Computed values

Compound; Space group; Case; observed; Functional; Remark; Result
NaYS2; R-3m; -; -; PET-OMAD-S (machine-learned potential); -; bulk modulus 47 GPa
KYS2; R-3m, #166; -; -; GLLB-SC; -; mean electron effective mass 0.60 electron masses
lithium fluoride (LiF); Fm-3m, #225; -2% biaxial strain in the (111) plane; unstrained LiF (Fm-3m): band gap = 13.6 eV (direct); PBEsol0; -; calculated smallest direct gap 12.36 eV
HfPtSi; F-43m; -1.5% biaxial strain in the (111) plane; -; PBEsol on HSE06 bands + SOC; -; "electron mobility at 300 K (mean over directions) 57.38 cm²/(V s); electron mobility at 300 K (in the strained plane, on average) 54.08 cm²/(V s); electron mobility at 300 K (normal to the strained plane) 63.99 cm²/(V s); hole mobility at 300 K (mean over directions) 209.7 cm²/(V s); hole mobility at 300 K (in the strained plane, on average) 261.2 cm²/(V s); hole mobility at 300 K (normal to the strained plane) 106.7 cm²/(V s)"
L11 PtCu; R-3m, #166; -; -; EAM (force field); without LO-TO splitting; highest zone-center phonon frequency 243 cm⁻¹
WSiC2; P3m1, #156; -; -; WC; -; volume 12 Å³ per atom
hexagonal LiO; P63/mmc; +3% biaxial strain in the (11-20) plane; unstrained LiO (P63/mmc): highest zone-centre phonon = 790 cm⁻¹ (powder, Raman); DFT (PBEsol); without LO-TO splitting; highest zone-center phonon frequency 816 cm⁻¹
SrSi; Cmcm; -; volume = 27.64 Å³/atom (diffraction); DFT (PBE); -; volume 28 Å³ per atom
TiCu2Al; Fm-3m; at 8 GPa; -; DFT (PBEsol); -; "density of states within about 0.2 eV of the Fermi level 0.412 states/eV per atom; mean Fermi velocity 5.022 10⁵ m/s; shear modulus (Hill average) 74.12 GPa; Young's modulus (Hill average) 195.8 GPa; elastic constant C11 226.0 GPa; elastic constant C12 160.5 GPa"
wurtzite aluminum nitride; P63mc, #186; -1% biaxial strain in the (0001) plane; "unstrained AlN (P63mc): electron mobility = 426 cm²/(V s); unstrained AlN (wurtzite, P63mc): hole mobility = 14 cm²/(V s) (300 K, intrinsic)"; PBEsol on HSE06 bands + SOC; -; "electron mobility at 300 K (mean over directions) 799.9 cm²/(V s); electron mobility at 300 K (in the strained plane, on average) 899.0 cm²/(V s); electron mobility at 300 K (normal to the strained plane) 601.6 cm²/(V s); hole mobility at 300 K (mean over directions) 49.88 cm²/(V s); hole mobility at 300 K (in the strained plane, on average) 19.77 cm²/(V s); hole mobility at 300 K (normal to the strained plane) 110.1 cm²/(V s)"
Cd4SeS3; P-43m; -; -; DFT (PBEsol); -; "density 5.060 g/cm³; mean distance to the nearest neighbour 2.544 Å; lattice constant a 5.897 Å; mean distance from S to its 4 nearest neighbours 2.533 Å; mean distance from Se to its 4 nearest neighbours 2.615 Å"
PbAg2S2; P-3m1, #164; -; -; DFT (PBEsol); -; "elastic constant C44 26.14 GPa; Poisson's ratio (Hill average) 0.361; longitudinal speed of sound in a polycrystal 3.627 km/s; transverse speed of sound in a polycrystal 1.692 km/s; elastic Debye temperature 204.6 K"
TiTaB2; P4/mmm; on the lattice of TiTaC2; -; MACE-MPA-0 (machine-learned potential); -; bulk modulus 401 GPa
VPdSi; P4/nmm, #129; -; -; MACE-MPA-0 (machine-learned potential); without LO-TO splitting; highest zone-center phonon frequency 403 cm⁻¹
HgZnS2; P3m1; -; -; PBE+D4; -; calculated smallest direct gap 0.446 eV
TiTaN; P3m1; -; -; r2SCAN meta-GGA; -; formation energy -1.3 eV per atom
rutile tin dioxide; -; -; band gap = 3.5 eV (approximate); GW (G0W0@PBE); -; calculated smallest direct gap 2.182 eV
wurtzite Si0.5Ge0.5; P63mc, #186; +2.4% biaxial strain in the (0001) plane; -; r2SCAN meta-GGA; -; volume 22 Å³ per atom
L12 ScGa3; -; -; a = 4.095 Å (diffraction); DFT (PBEsol); -; "lattice constant a 4.052 Å; density 6.345 g/cm³; mean distance to the nearest neighbour 2.865 Å; shortest distance from Sc to its first shell of neighbours 2.865 Å; longest distance from Sc to its first shell of neighbours 2.865 Å"
GaAl2N3; P3m1, #156; -2% biaxial strain in the (0001) plane; -; DFT (PBEsol); -; strain normal to the (0001) plane 0.831 %
rocksalt tin monophosphide; -; -; -; r2SCAN meta-GGA; -; "electron-phonon coupling constant λ 0.558; electrons' mean free path at 300 K 10.44 nm"
antiperovskite potassium auride oxide; -; at 3 GPa; K3AuO (Pm-3m) at ambient pressure: volume = 28.78 Å³/atom (diffraction); r2SCAN meta-GGA; -; volume 26 Å³ per atom
potassium sulfide (K2S); Fm-3m, #225; at 6 GPa; -; DFT (PBEsol); -; "shear modulus (Hill average) 8.31 GPa; Young's modulus (Hill average) 23.46 GPa; elastic constant C11 57.66 GPa; elastic constant C12 38.14 GPa; elastic constant C44 7.45 GPa"
ScAlGaN3; P3m1, #156; -; -; SCAN; -; mean electron effective mass 0.50 electron masses